Formula  Symmetry  Case  Functional  Remark  Result  observed
Ta2WVTe8  No. 156  (0001) biaxial strain, ε = -1.6%  rev-vdW-DF2  doubtful  magnetic moment 0.07 Bohr magnetons per atom  -
MgAgAs-type ErPdSb  -  -  HSE06 hybrid DFT  doubtful  calculated bandgap energy 0.30 eV  band gap = 0.28 eV (polycrystal, Arrhenius slope of high-temperature resistivity)
Nb2GeO6  No. 15  at the lattice parameters of Nb2SnO6  r2SCAN meta-GGA  -  conduction-band effective mass 1.37 m₀  -
ordered AlSe0.2S0.8  No. 71  at the lattice parameters of Sc5SeS4  r2SCAN meta-GGA  -  average distance from each atom to its closest neighbor 2.561 Å; avg. NN distance at the Al site (6 neighbors) 2.631 Å  -
FeNi9Zn2  No. 123  -  r2SCAN meta-GGA  -  calculated bandgap energy 0.00 eV  -
V2OH2F2  No. 15  +1.2% [010]/[001] shear strain  r²SCAN+rVV10  -  highest spin moment of any atom 1.558 μB; energy relative to the unstrained structure 0.333 meV/atom; shear stress τ 0.828 GPa  -
Mg3CdZn2Se6  No. 8  at the lattice parameters of Mg3CdZn2S6  DFT (PBEsol)  -  conduction-band effective mass 0.16 m₀  -
U2Co3Si  No. 194  (0001) biaxial strain, ε = +2.4%  DFT (PBEsol)  -  a 5.158 Å; length of lattice vector c 7.309 Å; mass density 13.43 g/cm3; average distance from each atom to its closest neighbor 2.456 Å; shortest Co–neighbor distance in the first coordination shell 2.362 Å; longest Co bond length in the first coordination shell 2.898 Å  unstrained U2Co3Si (MgZn2 type, P63/mmc): a = 5.139, c = 7.585 Å